r2SCAN meta-GGA gives wurtzite InAs(112̄0) surface (space group P6₃mc) (4.3-Å-thick slab) a computed smallest direct gap of 2.078 eV. Experimentally, InAs (wurtzite, P63mc) has a band gap of 0.48 eV (nanostructure, 10 K, polarized photocurrent spectroscopy).
HSE06@PBE gives Na₂Be₂O₃(0 0 1) surface (space group P2₁/c) (9.8-Å-thick slab) a computed smallest direct gap of 4.656 eV.
PBE+D3(BJ) gives Hf₂ZrSe₆ (space group C2/m) a computed smallest direct gap of 0.452 eV.
r2SCAN+D3(BJ) gives a sheet of Ga2SeS (space group R3m) (1 layer) a computed smallest direct gap of 2.675 eV.
GGA-PBEsol predicts that CuPt-type GaInAs₂(112̄0) surface (6.2-Å-thick slab) has a computed smallest direct gap of 0.641 eV. In experiments on Ga0.5In0.5As (alloy, F-43m), the band gap is 0.72 eV (polycrystal, 300 K, direct, n = 5e16 to 2.5e18 cm-3, photoconductivity).
LAK gives trigonal Te(0001) surface (11.9-Å-thick slab) a computed smallest direct gap of 0.516 eV. In experiments on bulk Te (P3121), the band gap is 0.33 eV (298 K).
rSCAN predicts that the (110) surface of Na2BrF (space group P4/mmm) (8.4 Å film) has a computed smallest direct gap of 5.163 eV.
PBE+D3(BJ) gives a nanosheet of BiSb₅Te₉ (space group Cm) (2L) a computed smallest direct gap of 0.438 eV.